DFT (PBEsol) predicts that C1 Si3 in R3, No. 146 (remark: doubtful: it includes the strain energy of another functional's geometry) has a ΔH_f of 0.22 eV per atom. DFT (PBEsol) predicts that Pb in Im-3m, No. 229 (remark: doubtful: the cell is unstable against strain in DFT) has an elastic constant C11 of 31.34 GPa, an elastic constant C12 of 53.95 GPa and an elastic constant C44 of 20.52 GPa. SCAN gives Co2 Pt1 Rh1 in R-3m, No. 166 (remark: doubtful: it includes the strain energy of another functional's geometry) a ΔH_f of -0.04 eV per atom. DFT (PBEsol) predicts that In1 Na5 S4 in P21/m, No. 11 (+1.5% biaxial strain in the (010) plane, other dimensions held) has a harmonic average of the effective mass of holes over crystal directions of 0.656 m0, a strain energy of 1.169 meV/atom and a ⟨σ_∥⟩ (tension positive) of 0.769 GPa. hybrid DFT (HSE06) predicts that a free-standing 2D crystal of Cl1 Ga1 Te1 has an E_vac − E_CBM of 3.91 eV. vdW-DF-cx predicts that Li4AgI5 in I4/mmm has a harmonic average of the effective mass of holes over crystal directions of 0.426 m0. DFT (PBEsol) gives Mn1 Ni6 Pt1 in Fm-3m, No. 225 (-0.75% uniaxial strain along [001]) a cell volume per atom of 11.3 Å3/atom. DFT (PBEsol) gives Al5 C6 Ga5 P2 in P3m1, No. 156 a cell volume per atom of 13.5 Å3/atom. MACE-MPA-0 (machine-learned potential) gives Ag1 Co2 Cu2 in R-3m, No. 166 (+2.25% shear strain between [0001] and [1-100]) a strain energy of 0.724 meV/atom and a tangential stress of 0.774 GPa. DFT (PBEsol) predicts that Be1 Li2 O4 Si1 in C2221, No. 20 (-1% biaxial strain in the (001) plane) has a first-shell Si bond distance (max.) of 1.647 Å and a (001) out-of-plane strain of 0.840 %. PBE+U gives Rb2KCrF7 in P4/mbm a ΔH_f of -2.95 eV per atom. DFT (PBE) predicts that N1 Ti1 has a cell volume per atom of 9.7 Å3/atom. Experimentally, N1 Ti1 (Fm-3m) has a volume of 9.49 Å³/atom (diffraction). DFT (PBEsol) predicts that Au1 S1 Sb1 Se1 in Amm2, No. 38 (at 1 GPa) has an average DOS within approximately ±0.2 eV of the Fermi level of 0.239 states/eV per atom and a Fermi-surface average of v_F of 8.122 10⁵ m/s. DFT (PBEsol) gives C5 Ge3 Hf2 Si6 in P3m1, No. 156 (remark: doubtful: the average over energy may be far from the value at the Fermi level itself, and can even change the other way) an average DOS within approximately ±0.4 eV of the Fermi level of 0.241 states/eV per atom. MACE-MPA-0 (machine-learned potential) predicts that In1 O3 Sc1 in R3c, No. 161 (remark: without LO-TO splitting) has a highest-frequency Γ mode without LO–TO splitting of 606 cm-1. DFT (PBEsol) predicts that Ge3 Si2 Sn1 in I-4m2, No. 119 (-1.5% biaxial strain in the (001) plane) has a cell volume per atom of 23.0 Å3/atom. HSE06@PBE gives Bi1 Br8 Nb1 in C2/m, No. 12 (+1.5% biaxial strain in the (001) plane, other dimensions held) a theoretical VBM–CBM gap of 1.42 eV. DFT (PBE) predicts that a sheet of Bi2Sb4Te9 has an E_vac − E_CBM of 4.26 eV. DFT-LDA gives Ga1 Mg1 O4 Sc1 in R3m, No. 160 (+4.5% uniaxial strain along [0001]) an electron effective mass m* of 0.39 m0. DFT (PBEsol) predicts that Co5 Rh1 W2 in Amm2, No. 38 has a theoretical VBM–CBM gap of 0.00 eV. DFT (PBEsol) gives Co1 Fe2 Ni5 in Pmmm, No. 47 a first-shell Fe bond distance (max.) of 2.483 Å. PET-OMAD-S (machine-learned potential) gives cubic Laves phase LaAl2 in Fd-3m an arithmetic mean of the Voigt and Reuss shear moduli of 31.59 GPa, an isotropic Young's modulus in the Voigt–Reuss–Hill (VRH) scheme of 80.93 GPa, an elastic constant C11 of 122.2 GPa, an elastic constant C12 of 31.24 GPa, an elastic constant C44 of 24.67 GPa and a Voigt-Reuss-Hill Poisson ratio ν_VRH of 0.281. Experimentally, it has a C11 of 144 GPa. PBE+D3(BJ) gives As2 I2 Pt1 Ta1 in Pm, No. 6 a cell volume per atom of 24.9 Å3/atom. DFT (PBEsol) predicts that Co4 Mo1 Nb1 in F-43m, No. 216 has a cell volume per atom of 11.9 Å3/atom. DFT (PBEsol) predicts that Au1 Bi1 Cu1 Sn1 in P3m1, No. 156 (remark: doubtful) has a Fermi-surface average of v_F of 7.896 10⁵ m/s. DFT-LDA predicts that ZrPtS2Se2 in C2/m (+1% biaxial strain in the (100) plane) has a strain energy of 1.491 meV/atom and a ⟨σ_∥⟩ (tension positive) of 1.177 GPa. PET-OMat-S (machine-learned potential) predicts that C2 Nb1 Si1 in P3m1, No. 156 has a cell volume per atom of 12.5 Å3/atom. vdW-DF2 predicts that ordered Hf0.5Zr0.5O2 in P-4m2, No. 115 has a theoretical direct gap E_g,dir of 4.294 eV. DFT-LDA predicts that ordered InBr0.5I0.5 in Cm, No. 8 (-1% biaxial strain in the (001) plane) has a strain energy of 0.774 meV/atom and a ⟨σ_∥⟩ (tension positive) of -0.385 GPa. SevenNet-l3i5 (machine-learned potential) gives CsCl-type RuTi a cell volume per atom of 14.7 Å3/atom. Measurements on it find a volume of 14.47 Å³/atom (diffraction). SevenNet-0+D3(BJ) (machine-learned potential) predicts that In4TeSe2S in P3m1 has a cell volume per atom of 30.0 Å3/atom. DFT (r2SCAN) gives ordered Sn1.5Ge0.5C in P63mc, No. 186 (-1.5% biaxial strain in the (0001) plane) a (0001) out-of-plane strain of 0.657 %.